{"formula": "orthorhombic CoNiGeSi", "sg": "Pmmm", "case": "3 GPa", "xc": "DFT-PBEsol", "volume [Å³/atom]": 11.3}
{"formula": "GaAlP2", "sg": "P-4m2", "xc": "DFT-PBEsol", "volume [Å³/atom]": 20.3}
{"formula": "monoclinic Ag5Ti2F13", "sg": "C2/m", "case": "biaxially strained by +1% in the (001) plane", "xc": "DFT-PBE", "volume [Å³/atom]": 14.6}
{"formula": "hexagonal niobium carbide (NbC)", "sg": "P-6m2", "xc": "DFT-r2SCAN", "volume [Å³/atom]": 11.6, "experiment": "NbC (Fm-3m): volume 11.16 Å³/atom (diffraction)"}
{"formula": "ThLa", "sg": "Pm-3m", "xc": "r²SCAN+SOC", "volume [Å³/atom]": 34.4}
{"formula": "orthorhombic GaB3N2As2", "sg": "Pmm2", "case": "2 GPa", "xc": "rev-vdW-DF2", "volume [Å³/atom]": 13.3}
{"formula": "orthorhombic Ga4P2AsSb", "sg": "Amm2", "case": "+1.5% [100] uniaxial strain", "xc": "DFT-r2SCAN", "volume [Å³/atom]": 23.1}
{"formula": "hexagonal Ta2NbC3", "sg": "P-6m2", "xc": "PET-OMat-S (machine-learned potential)", "volume [Å³/atom]": 13.3}